MgCdHg₂Se₄ (No. 2) (under biaxial strain of +2.4% in the (010) plane) was studied in r²SCAN, where its a-axis length equals 4.734 angstrom, its b equals 6.939 angstrom, its lattice parameter c equals 13.77 angstrom, its crystallographic density Dx equals 6.404 g/cm³, its average distance from each atom to its closest neighbor equals 2.530 angstrom and its distance from mercury to the closest atom in its first coordination shell equals 2.494 angstrom.

Within r²SCAN, Ni₅GaP (No. 123) is found to have an a-axis length of 3.576 angstrom, a lattice parameter c of 6.160 angstrom, a crystallographic density Dx of 8.310 g/cm³, an average distance from each atom to its closest neighbor of 2.301 angstrom, a distance from nickel to the closest atom in its first coordination shell of 2.213 angstrom and a longest Ni–X distance (X = first-shell neighbor) of 2.529 angstrom.

Within r²SCAN, KScHf₂O₆ (No. 123) (at 6 GPa) is found to have an a-axis length of 3.975 angstrom, a lattice parameter c of 8.047 angstrom, a crystallographic density Dx of 7.014 g/cm³, an average distance from each atom to its closest neighbor of 2.146 angstrom and a mean bond length between the Hf site and its 6 nearest neighbours of 2.016 angstrom.

Within r²SCAN, Pd₂₀AgAu₃ (No. 139) (uniaxial strain ∥ [110]: +0.8%) is found to have an a-axis length of 5.576 angstrom, a lattice parameter c of 23.69 angstrom, a crystallographic density Dx of 12.75 g/cm³, an average distance from each atom to its closest neighbor of 2.756 angstrom, a distance from silver to the closest atom in its first coordination shell of 2.788 angstrom and a longest Ag–X distance (X = first-shell neighbor) of 2.857 angstrom.

Within r²SCAN, TaNb₂Mo₈ (No. 12) (under biaxial strain of +1% in the (001) plane) is found to have an a-axis length of 13.29 angstrom, a b of 4.546 angstrom, a lattice parameter c of 6.920 angstrom, a crystallographic density Dx of 10.47 g/cm³, an average distance from each atom to its closest neighbor of 2.714 angstrom and a distance from niobium to the closest atom in its first coordination shell of 2.750 angstrom.

Within r²SCAN, Pt₄Cu₃Al (No. 139) is found to have an a-axis length of 3.983 angstrom, a lattice parameter c of 13.73 angstrom, a crystallographic density Dx of 15.21 g/cm³ and an average distance from each atom to its closest neighbor of 2.618 angstrom.

ScInGaAlAs₄ (No. 6) was studied in r²SCAN, where its a-axis length equals 7.289 angstrom, its b equals 4.137 angstrom, its lattice parameter c equals 7.294 angstrom, its crystallographic density Dx equals 4.511 g/cm³, its average distance from each atom to its closest neighbor equals 2.512 angstrom and its angle between the a and c axes of the conventional cell equals 111.5 degrees.

Within r²SCAN+D3(BJ), In₂Se₃S₂ (No. 8) is found to have an a-axis length of 12.53 angstrom, a b of 3.826 angstrom, a lattice parameter c of 9.081 angstrom, a crystallographic density Dx of 4.870 g/cm³, an average distance from each atom to its closest neighbor of 2.542 angstrom and an angle between the a and c axes of the conventional cell of 123.8 degrees.

NbV₃O₁₀ (No. 1) was studied in r²SCAN, where its a-axis length equals 5.460 angstrom, its b equals 5.461 angstrom, its lattice parameter c equals 6.245 angstrom, its crystallographic density Dx equals 3.806 g/cm³, its average distance from each atom to its closest neighbor equals 1.723 angstrom and its distance from vanadium to the closest atom in its first coordination shell equals 1.596 angstrom.

Within r²SCAN+rVV10, TiSTe (No. 10) is found to have an a-axis length of 6.221 angstrom, a b of 3.491 angstrom, a lattice parameter c of 6.505 angstrom, a crystallographic density Dx of 4.903 g/cm³, an average distance from each atom to its closest neighbor of 2.536 angstrom and an angle between the a and c axes of the conventional cell of 95.67 degrees.

Mg₂AlBiO₆ (No. 146) (under biaxial strain of +1.6% in the (0001) plane) was studied in HSE, where its a-axis length equals 5.228 angstrom, its lattice parameter c equals 13.61 angstrom, its crystallographic density Dx equals 5.886 g/cm³, its average distance from each atom to its closest neighbor equals 1.982 angstrom, its distance from magnesium to the closest atom in its first coordination shell equals 2.042 angstrom and its longest Mg–X distance (X = first-shell neighbor) equals 2.183 angstrom.

Within HSE, KAg3ZrSe2S2 (Cmm2) (+3% biaxial strain in the (001) plane) is found to have an a-axis length of 8.951 angstrom, a b of 9.676 angstrom, a lattice parameter c of 6.244 angstrom, a crystallographic density Dx of 4.152 g/cm³, an average distance from each atom to its closest neighbor of 2.598 angstrom and a distance from selenium to the closest atom in its first coordination shell of 2.543 angstrom.

Within r²SCAN, ZnSiSe (No. 156) (at 1 GPa) is found to have an a-axis length of 3.584 angstrom, a lattice parameter c of 4.905 angstrom, a crystallographic density Dx of 5.247 g/cm³, an average distance from each atom to its closest neighbor of 2.583 angstrom and a mean bond length between the Zn site and its 6 nearest neighbours of 2.662 angstrom.

Within r²SCAN+D3(BJ), C₃H₂₀N₄S₁₀ (No. 42) is found to have an a-axis length of 8.031 angstrom, a b of 19.55 angstrom, a lattice parameter c of 12.76 angstrom, a crystallographic density Dx of 1.435 g/cm³, an average distance from each atom to its closest neighbor of 1.281 angstrom and a distance from sulfur to the closest atom in its first coordination shell of 1.368 angstrom.

Within r²SCAN, TaAs2 (C2/m) is found to have an a-axis length of 9.370 angstrom, a b of 3.420 angstrom, a lattice parameter c of 7.803 angstrom, a crystallographic density Dx of 10.13 g/cm³, an average distance from each atom to its closest neighbor of 2.602 angstrom and an angle between the a and c axes of the conventional cell of 119.8 degrees. Experiment gives TaAs2 (C2/m) a = 9.329, b = 3.385, c = 7.753 Å (powder XRD, on the paper's own axes) and a density of 10.34 g/cm³ (NbAs2 type, X-ray density, X-ray diffraction).

Ti2InN (P63/mmc) (-1.5% biaxial strain in the (0001) plane) was studied in r²SCAN, where its a-axis length equals 3.027 angstrom, its lattice parameter c equals 14.20 angstrom, its crystallographic density Dx equals 6.622 g/cm³, its average distance from each atom to its closest neighbor equals 2.309 angstrom, its distance from titanium to the closest atom in its first coordination shell equals 2.088 angstrom and its longest Ti–X distance (X = first-shell neighbor) equals 2.088 angstrom. Experiment gives unstrained Ti2InN (P63/mmc) a density of 6.54 g/cm³ (theoretical density from lattice parameters). Experiment gives unstrained Ti2InN (hexagonal, P63/mmc) a = 3.07, c = 13.97 Å.